First-principles data

PBEsol predicts that the (010) surface of Ba2Bi2O2Te3 (C2/m) (6.5 Å film) has a work function of 4.10 eV.
LDA gives Te substituting for Sb (next to 1 In and 5 Sn) in InSn2Sb3 (I4/mmm) (1 in 15) a density of states within about 0.4 eV of the Fermi level of 0.482 states/eV per atom.
HSE06 predicts that a Pb$_{Sr}$ center in perovskite strontium hafnium sulfide (#62) (site fraction 1/8) has a calculated widest gap near the Fermi level of 2.273 eV and a calculated gap between filled and empty levels of 2.273 eV.
OFR2 predicts that TiCoSi (#62) (remark: doubtful: it includes the strain energy of another functional's geometry) has a formation energy of -0.81 eV/atom.
HSE06 gives Ta$_{3}$AgAu (#107) a calculated band gap of 0.00 eV.
v2-sregTM gives a neutral Ge$_{C}$ center (site 2 of 3) in Ge$_{4}$Si$_{5}$C$_{3}$ (#156) (supercell of 36 atoms) a density of states within about 0.4 eV of the Fermi level of 0.153 states/eV per atom.
vdW-DF3-opt2 gives a (110)-oriented surface of Zr$_{2}$TaRh (#123) (7.0 Å thick) (remark: doubtful: it includes the strain energy of another functional's geometry) a surface energy of 2.20 J/m2.
WC gives a (10-10)-oriented surface of CaAg$_{2}$In (#194) (4.1 Å thick) (remark: doubtful) a density of states within about 0.2 eV of the Fermi level of 0.468 states/eV per atom.
HSE12s predicts that a (001)-oriented surface of LaCrF$_{6}$ (#225) (8.4 Å thick) has an ionization potential of 9.38 eV.
r2SCAN gives a Pt$_{Sn}$ center in alpha-tin (#227) (site fraction 1/32) (remark: doubtful) a substitution energy of 0.50 eV.
HSE06 predicts that a (110)-oriented surface of chalcopyrite CdSiSb$_{2}$ (4.5 Å thick) has a surface energy of 0.42 J/m2.
PBEsol+DMFT gives a Si$_{Fe}$ center in FeB (iron monoboride) (#63) (site fraction 1/12) a largest lasting moment of a d shell in the paramagnet of 0.706 μB and a largest instantaneous moment of a d shell of 1.786 μB.
SOGGA gives a Se$_{O}$ center in ilmenite-type calcium stannate (site fraction 1/24) a calculated widest gap near the Fermi level of 2.321 eV and a calculated gap between filled and empty levels of 2.321 eV. In experiments on undoped CaSnO3 (R-3), the band gap is 4.4 eV (powder, optical absorption).
PBEsol gives MoPt$_{2}$Ge$_{3}$ (#26) a lowest optical phonon at the zone centre (negative if imaginary) of 68.90 cm⁻¹.
HSE06 predicts that a neutral V$_{Sc}$ center (site 2 of 2) in Sc$_{3}$Te$_{4}$ (#55) (supercell of 28 atoms) has a density of states within about 0.4 eV of the Fermi level of 0.124 states/eV per atom.
vdW-DF-cx gives MgTaOs$_{2}$ (#123) a volume of 15.4 Å³/atom.